Simulation summary

[rev-vdW-DF2] Sn2S2TeSe (space group Pmc2_1): V/N = 26.4 Å³ per atom
[DFT-r2SCAN] RuFeCoGa intermetallic (space group F-43m): V/N = 12.5 Å³ per atom
[PET-MAD-S 1.6 (machine-learned potential)] calcium silver sulfide (CaAg2S2) (space group P-3m1), external pressure of 20 GPa: V/N = 17.0 Å³ per atom
[DFT (LDA)] titanium tin platinum selenide (TiSnPtSe6) (space group P312) (remark: doubtful: it relaxed to a cell whose proportions differ from the given one's by over 8%): V/N = 22.0 Å³ per atom
[rev-vdW-DF2] cadmium hafnium zirconium nitride (Cd2HfZrN4) (space group P2/m): V/N = 12.9 Å³ per atom
[DFT-r2SCAN] InB3N4 (space group Cm): V/N = 10.3 Å³ per atom
[DFT-PBEsol] Nb3Ni4 (space group I4/mmm), +1.5% biaxial strain in the (110) plane: V/N = 13.8 Å³ per atom
[DFT-r2SCAN] YWN3 (space group Pmc21): V/N = 13.0 Å³ per atom
[DFT-r2SCAN] Y3CoZn2 intermetallic (space group P4/mmm): V/N = 21.6 Å³ per atom
[PET-OMat-S (machine-learned potential)] Eu2O2Se (space group P-3m1), +1.5% uniaxial strain along [11-20]: V/N = 19.4 Å³ per atom
[SCAN+rVV10] SnSTe (space group I2_12_12_1): V/N = 33.4 Å³ per atom
[BLYP] L12 MnPt3: V/N = 16.0 Å³ per atom [measured: volume 14.80 Å³/atom (diffraction)]
[DFT-HSE06] BaSrLi2S2F2 (space group P4mm): V/N = 18.7 Å³ per atom
[r2SCAN+D3(BJ)] C10H6Cl2N2S2 (space group P-1), at 4 GPa: V/N = 10.4 Å³ per atom [measured: C10H6Cl2N2S2 (P-1) at ambient pressure: volume 12.72 Å³/atom (153 K, diffraction)]
[DFT-PBEsol] Mo5Ge3 (space group I4/mcm), -0.75% uniaxial strain along [110]: V/N = 14.7 Å³ per atom
[r2SCAN+D3(BJ)] dimercury sulfate (Hg2SO4) (space group P2/c), (001) in-plane biaxial strain of +2.4%: V/N = 16.9 Å³ per atom [measured: unstrained Hg2SO4 (P2/c): volume 16.61 Å³/atom (diffraction)]